Calculated properties

Compound; Symmetry; Case; Functional; Remark; Result; experiment
Hg3ZnTe4; Amm2; -; PBEsol; -; atomic volume 32.7 Å^3/atom; -
monoclinic ordered Hf0.5Zr0.5O2; P21/c; -; r2SCAN; -; structural energy difference relative to the I41/amd form -20.38 meV atom⁻¹; -
rhombohedral Ni-Al compound NiAl; R-3m; -; optB88-vdW; doubtful: it includes the strain energy of another functional's geometry; energy relative to the CsCl-type phase 257.5 meV atom⁻¹; -
monoclinic AsBiIn4PSb; Pm; -; r2SCAN; -; atomic volume 31.7 Å^3/atom; -
Ta4Pt5; I4/mmm; -; PET-OMat-S (machine-learned potential); without LO-TO splitting; highest-frequency Γ mode without LO–TO splitting 190 cm^-1; -
rhombohedral CdInPS; R3m; -; LDA; -; theoretical direct band gap 0.634 eV; -
trigonal Br3H2ISc2; P3m1; -; LDA (VWN); -; theoretical energy band gap 2.11 eV; -
tetragonal Pt-Sn compound PtSn2; I4/mcm; -; MACE-MPA-0 (machine-learned potential); -; atomic volume 21.6 Å^3/atom; PtSn2 (Fm-3m): volume 22.25 Å³/atom (diffraction)
tetragonal copper bismuth sulfide (Cu3BiS4); I-42m; -; OFR2; -; density of states within about 0.2 eV of the Fermi energy 0.648 states/eV per atom; -
trigonal CaCl6CsSb; P312; -; DD-r2SCANH; -; "strong optical absorption onset E_onset at 10 μm⁻¹ 5.994 eV; reflectance (589 nm) 6.461 %; optical constant n at 589 nm 1.682; extinction coefficient k at 589 nm 0.000; optical constant n at 193 nm 1.803; extinction coefficient k at 193 nm 2.005"; -
orthorhombic AsSc2Se; Pmmn; -; PET-MAD-S 1.6 (machine-learned potential); -; "polycrystalline shear modulus in the Voigt-Reuss-Hill approximation 52.20 GPa; E_Hill 128.7 GPa; ν (Hill average) 0.233; longitudinal wave speed cL in a polycrystal 5.513 km s⁻¹; polycrystalline transverse sound velocity 3.252 km s⁻¹; Debye temperature from elastic wave velocities 391.9 K"; -
orthorhombic Cl2H5N; Imm2; under +1.8% shear between [010] and [001]; LDA; doubtful; harmonic mean of the directional hole effective masses 2.019 m₀; -
Nb2GeSe2; R-3m; -3.6% uniaxial strain along [1-100], other dimensions held; r2SCAN+D3(BJ); doubtful: the average over energy may be far from the value at the Fermi level itself, and can even change the other way; density of states within about 0.2 eV of the Fermi energy 0.533 states/eV per atom; -
tetragonal Ta-W compound Ta4W; I4/m; -; EAM (force field); -; atomic volume 17.5 Å^3/atom; -
AgLi2IrH6; P-3m1; +1% biaxial strain in the (0001) plane, other dimensions held; HSE06; -; "average nearest-neighbor distance 1.795 Å; shortest bond length from Li to its first coordination sphere 2.018 Å; longest center-to-vertex distance in the Li coordination polyhedron 2.018 Å"; -
VW3; Immm; -1.6% biaxial strain in the (010) plane; r2SCAN; -; theoretical energy band gap 0.00 eV; -